Simulation summary

r2SCAN gives sodium hydrogen sulfide (NaHS) [#87] (-1.2% biaxial strain in the (001) plane) a lattice strain Δd/d<sub>0</sub> of the (001) planes of 0.105 %.
HSE06 gives rutile-type ruthenium(IV) oxide (-1.5% biaxial strain in the (001) plane) a volume of 10.0 Å³ per atom. In experiments on unstrained RuO2 (P42/mnm), the volume is 10.46 Å³/atom (diffraction).
mBEEF predicts that AuBaCaLa<sub>2</sub> [#123] has an enthalpy of formation of -0.29 eV per atom.
PBEsol gives AgCIrY<sub>2</sub> [#123] a bulk resistivity × MFP, basal plane of 20.66 10⁻¹⁶ Ω m², a ρλ product along [001] of 16.83 10⁻¹⁶ Ω m², a VRH Poisson's ratio of 0.285, a longitudinal sound velocity v<sub>l</sub> (polycrystalline) of 4.928 km s⁻¹, a shear sound speed (polycrystalline) of 2.703 km s⁻¹ and a Debye temperature from elastic constants of 337.3 K.
HSE06 predicts that GaInLi<sub>2</sub>Se<sub>4</sub> [#82] has a calculated minimum direct energy gap of 2.852 eV and a hole effective mass (harmonic mean over directions) of 0.530 m_0.
PET-MAD-S 1.6 (machine-learned potential) predicts that GaIn<sub>2</sub>Te<sub>3</sub> [#164] (remark: without LO-TO splitting) has a highest optical phonon frequency at Γ of 125 1/cm.
r2SCANh gives In2Ga3Sb5 [R3m] a calculated minimum direct energy gap of 0.261 eV. When Ga0.6In0.4Sb (alloy, F-43m) is measured, the band gap is 0.4 eV (polycrystal, 300 K, electrical and optical).
PBEsol on HSE06 bands + SOC predicts that Al2GaP3 [P3m1] has an electron mobility (directional average, 300 K) of 436.2 cm²/(V s), a μ<sub>n</sub> (⊥ c, T = 300 K) of 433.4 cm²/(V s), an electron mobility (∥ c, 300 K) of 441.9 cm²/(V s), a 300 K hole mobility μ<sub>p</sub>, avg. over crystal directions of 132.9 cm²/(V s), a basal-plane μ<sub>p</sub> at 300 K of 158.1 cm²/(V s) and a hole mobility along the c axis at 300 K of 82.51 cm²/(V s).